Computed values

Formula	Symmetry	observed	Functional	Remark	Result
rhombohedral MgMoN2	R-3m	-	DFT-r2SCAN	-	mass density 6.26 g cm⁻³; cohesive energy (E_coh) 5.03 eV atom⁻¹; density of states at the Fermi energy 0.318 per eV per atom
rhombohedral SbSiTe3	R-3	-	DD-RSH-CAM with spin-orbit coupling	-	calculated minimum direct energy gap less the fundamental gap with the dielectric-dependent range-separated hybrid DD-RSH-CAM 0.00 eV
hexagonal InMnO3	P63/mmc	-	DFT-r2SCAN	-	mass density 6.27 g cm⁻³; ΔE vs. competing phases -4 meV atom⁻¹; cohesive energy (E_coh) 4.80 eV atom⁻¹
rhombohedral K3Li3P2	R-3m	-	DFT-r2SCAN	-	magnetization M 0.0 Bohr magnetons per atom
monoclinic LuO6OsSr2	P21/c	-	DFT-HSE06	-	mass density 7.87 g cm⁻³
orthorhombic Nd3O7Ru	Amm2	-	DFT-r2SCAN	4f moments left out	magnetization M 0.0 Bohr magnetons per atom
tetragonal Li2Nb3O10Sr2 (001)	I4/mmm	-	DFT-r2SCAN	-	γ_surf 0.8 J/m²
orthorhombic MnSiZr	Pnma	-	DFT-r2SCAN	-	G 99 GPa; E 236 GPa
trigonal AgCd2F5	P3m1	-	DFT-r2SCAN	-	E_form -2.1 eV atom⁻¹
Cs2Mo3O10	C2/c	formation enthalpy = -3077 kJ/mol (monoclinic, powder, 298.15 K, solution calorimetry)	r2SCAN+U	-	E_form -2.1 eV atom⁻¹
barite-type BaO4Se	-	volume = 15.65 Å³/atom (diffraction)	DFT-r2SCAN	-	volume 16 Å3/atom
orthorhombic GeS	-	density = 4.24 g/cm³ (orthorhombic, single crystal, calculated from X-ray cell), cohesive energy = 715 kJ/mol (heats of formation)	r2SCAN+rVV10	-	mass density 4.12 g cm⁻³; ΔE vs. competing phases 20 meV atom⁻¹; cohesive energy (E_coh) 3.85 eV atom⁻¹